Measurements on AlAsO4 (P3121) find a volume of 13.61 Å³/atom (173 K, diffraction). According to GGA-PBEsol, tetragonal aluminium arsenate (AlAsO4) (space group I-4) has a volume of 16.5 Å³/atom.
According to r2SCAN+D3(BJ), monoclinic ordered Na0.75Li0.25Cl0.5I0.5 (space group C2) has an electron effective mass of 0.40 m_e.
At the GGA-PBEsol level, tetragonal ScZrAl intermetallic (space group P4/nmm) (remark: without LO-TO splitting) shows a highest zone-center phonon of 288 cm-1.
At the GGA-PBEsol level, triclinic Ti4S7O (space group P1) (remark: without LO-TO splitting) shows a highest zone-center phonon of 733 cm-1.
According to r²SCAN, tetragonal BaKSeBr (space group P4/mmm) (remark: doubtful) has a hole mass (harmonic mean over directions) of 0.568 m_e.
According to r²SCAN, V2Al (space group Cmcm) (+3% biaxial strain in the (010) plane) (remark: without LO-TO splitting) has a highest zone-center phonon of 383 cm-1.
At the GGA-PBEsol level, orthorhombic VMo intermetallic (space group Cmmm) shows a resistivity at 300 K of 6.5 μΩ cm.
According to MACE-MPA-0 (machine-learned potential), zinc blende indium(III) phosphide (space group F-43m) (+3.6% shear strain between [001] and [110]) has an energy relative to the unstrained cell of 4.191 meV/atom and a shear stress of 1.397 GPa.
At the r²SCAN level, tetragonal SrPdAl3 intermetallic (space group I4mm) shows a lowest optical phonon at the zone centre (negative if imaginary) of 106.1 cm⁻¹.
According to r2SCAN+rVV10, monoclinic W2ZrS5Se (space group Cm) (+2.25% biaxial strain in the (001) plane) has a longest distance from W to its first shell of neighbours of 2.831 Å and a strain normal to the (001) plane of -1.122 %.
At the PET-OMat-S (machine-learned potential) level, rhombohedral CoPt3Al4 intermetallic (space group R3) (at 3 GPa) (remark: without LO-TO splitting) shows a highest zone-center phonon of 371 cm-1.
According to optB86b-vdW, cubic OsPdAs (osmium palladium arsenide) (space group F-43m) (remark: without LO-TO splitting) has a highest zone-center phonon of 238 cm-1.
According to r²SCAN, rhombohedral ordered Cd0.5Zn0.5In2O4 (space group R3m) has a formation energy of -1.69 eV/atom.
According to PET-OMAD-S (machine-learned potential), tetragonal SrZrPd2 intermetallic (space group P4/mmm) (-1.5% biaxial strain in the (001) plane) has a volume of 20.9 Å³/atom.
According to GGA-PBEsol, ScCuTe2 (space group P-421m) (remark: doubtful: the gap is so narrow that the bands may be inverted) has a hole mass (harmonic mean over directions) of 0.258 m_e.
At the GGA-PBEsol level, tetragonal BaCuIn3 intermetallic (space group I-4m2) shows a formation energy of -0.25 eV/atom.
At the GGA-PBEsol level, rhombohedral lithium nitrate (LiNO3) (space group R-3c) shows a volume of 9.4 Å³/atom.
According to HSE, CaCd2ZnO4 (space group Imma) has a formation energy of -1.58 eV/atom.
At the PET-OMAD-S (machine-learned potential) level, In5GaAs2Sb4 (space group C2) (+3% biaxial strain in the (001) plane) shows an energy relative to the unstrained cell of 12.01 meV/atom and a mean in-plane stress, positive in tension of 1.991 GPa.
At the r²SCAN level, Hf2ZrTiN4 (space group P3m1) shows a volume of 11.2 Å³/atom.
Measurements on unstrained ZnO (P63mc) find a volume of 11.90 Å³/atom (293 K, diffraction). According to GGA-PBEsol, zinc blende ZnO (+1.5% uniaxial strain along [001]) has a volume of 11.8 Å³/atom.
Experimentally, HgS (F-43m) has a volume of 25.05 Å³/atom (diffraction). At the PET-MAD-S 1.6 (machine-learned potential) level, beta-HgS (space group F-43m) shows a volume of 26.2 Å³/atom.
At the HSE level, tetragonal Ru2Al3 intermetallic (space group I4/mmm) (+1% uniaxial strain along [100]) shows a lowest optical phonon at the zone centre (negative if imaginary) of 147.5 cm⁻¹.
According to r²SCAN, cubic CoZnSb (cobalt zinc antimonide) (space group F-43m) has a lattice constant a of 5.845 Å, a density of 8.184 g/cm³ and a mean distance to the nearest neighbour of 2.531 Å.